Calculated properties

crystal & symmetry & case & theory & remark & result & experimental value \\
\hline
Zr2Si & Pnma & - & PET-MAD-S 1.6 (machine-learned potential) & - & energy relative to the P4/nmm structure -33.94 meV/atom & - \\
C6H4Br2O2S & Pc & - & PBEsol+D3(BJ) & - & mean electron mass 1.07 electron masses & - \\
NS & P21/c & - & rev-vdW-DF2 & doubtful & hole mass (harmonic mean over directions) 2.206 m_e & - \\
Zr2CoNiSb2 & P-4m2 & - & PBEsol & - & energy of formation -0.74 eV per atom & - \\
Zr5Se8 & R-3m & at the lattice parameters of Zr5S8 & WC & - & density of states within about 0.4 eV of the Fermi level 0.385 states/eV per atom & - \\
In3S4 & Fd-3m & +1% equibiaxial strain in (001) & r2SCAN & - & density 4.625 g/cm³; mean distance to the nearest neighbour 2.590 Å; shortest distance from S to its first shell of neighbours 2.562 Å; longest distance from S to its first shell of neighbours 2.686 Å; strain normal to the (001) plane -1.422 % & - \\
CoNiAlSi2 & Pm & - & HSE12s & doubtful: it includes the strain energy of another functional's geometry & energy relative to the P2/c order 2.594 meV/atom & - \\
Pd5Cu4 & I4/mmm & +2% (100) biaxial strain, out-of-plane dimension fixed & HSE06 & - & density of states within about 0.2 eV of the Fermi level 0.330 states/eV per atom; energy relative to the unstrained cell 10.86 meV/atom; mean in-plane stress, positive in tension 6.003 GPa & - \\
VRh8 & I4/mmm & - & r²SCAN+SOC & - & volume 13.6 Å³ per atom & - \\
MnFe2Ni & P4/mmm & - & PBEsol & doubtful & bulk modulus 210 GPa & - \\
Al5NAs2Sb2 & Cm & at 0.5 gigapascals & SevenNet-l3i5 (machine-learned potential) & - & volume 23.3 Å³ per atom & - \\
Sb2O2Se & Immm & - & MACE-MPA-0 (machine-learned potential) & - & energy of formation -0.84 eV per atom & - \\
AgAuAl2O4 & C2 & - & r²SCAN+rVV10 & doubtful: it includes the strain energy of another functional's geometry & energy of formation -1.88 eV per atom & - \\
Ta3Co4Ge2Si2 & Immm & at the lattice parameters of Zr3Co4Ge2Si2 & HISS & - & density of states within about 0.4 eV of the Fermi level 0.302 states/eV per atom & - \\
YGe & P63/mmc & started as wurtzite & HSE06 & doubtful: it includes the strain energy of another functional's geometry & energy of formation -0.34 eV per atom & - \\
Zn2Al2N2SO & Pm & - & SevenNet-l3i5 (machine-learned potential) & - & shear modulus (Hill average) 43.58 GPa; Young's modulus (Hill average) 115.8 GPa; Poisson's ratio (Hill average) 0.329; longitudinal speed of sound in a polycrystal 6.471 km/s; transverse speed of sound in a polycrystal 3.269 km/s; elastic Debye temperature 460.8 K & - \\
stannite Cu2HgGeS4 & - & uniaxial strain ε = -2% along [100] & PBEsol & - & volume 19.4 Å³ per atom & unstrained Cu2HgGeS4 (I-42m): volume = 19.84 Å³/atom (diffraction) \\
Y3Ta2N5O2 & I4/mmm & - & HSE06 & doubtful: it includes the strain energy of another functional's geometry & energy of formation -1.94 eV per atom & - \\
Pt2P & P4/mmm & - & r2SCAN & - & density of states within about 0.4 eV of the Fermi level 0.360 states/eV per atom & - \\
Cd3ZnHg2O6 & C2/m & C2/m atomic arrangement with 33% mixed pairs & r²SCANh & doubtful: it includes the strain energy of another functional's geometry & energy relative to the C2/m order with 67% unlike pairs -15.67 meV/atom & - \\
CdS2O7 & P-1 & - & DD-r²SCANH & - & calculated band gap 9.07 eV & - \\
GaAl6BN8 & P3m1 & - & rev-vdW-DF2 & - & hole mass (harmonic mean over directions) 0.752 m_e & - \\
InSb3S2Se2Te2 & Cm & on the lattice of BiSb3S2Se2Te2 & r²SCAN+D3(BJ) & - & mean distance to the nearest neighbour 2.722 Å; mean distance from the In site to its 6 nearest neighbours 2.790 Å & - \\
HfTa6Nb2 & P-3m1 & - & PET-OMat-S (machine-learned potential) & - & volume 18.7 Å³ per atom & - \\
Ni4PtAl3 & P4/mmm & - & LAK & doubtful: it includes the strain energy of another functional's geometry & energy of formation -0.54 eV per atom & - \\
C24H12 & P2_1/c & at 4 gigapascals & r²SCAN+rVV10 & - & volume 8.0 Å³ per atom & C24H12 (P21/c) at ambient pressure: volume = 9.92 Å³/atom (diffraction) \\
SrCoMgGa2 & P4/mmm & - & TM & - & density of states within about 0.2 eV of the Fermi level 0.760 states/eV per atom & - \\
MnSi2 & Fm-3m & - & PBEsol & without LO-TO splitting & top optical phonon 330 cm⁻¹ & - \\
Y4Ta2O11 & P-1 & - & r2SCAN & - & mean electron mass 2.71 electron masses & - \\
SiP2O6F2 & P-3 & -1.5% biaxial strain in the (0001) plane & HSE06+BSE & - & binding energy of the lowest direct exciton 1.392 eV; refractive index at 589 nm with excitons 1.608 & - \\
Te3As4 & R-3m & uniaxial strain ε = +3% along [0001] & rev-vdW-DF2 & doubtful: the k-mesh, or the interpolation on it, may be too coarse & density of states within about 0.4 eV of the Fermi level 0.216 states/eV per atom & - \\
Sn2ZnCdTe4 & P3m1 & - & r²SCAN+rVV10 & - & lattice constant a 4.331 Å; lattice constant c 17.09 Å; density 5.537 g/cm³; mean distance to the nearest neighbour 2.771 Å; shortest distance from Te to its first shell of neighbours 2.605 Å; longest distance from Te to its first shell of neighbours 2.943 Å & - \\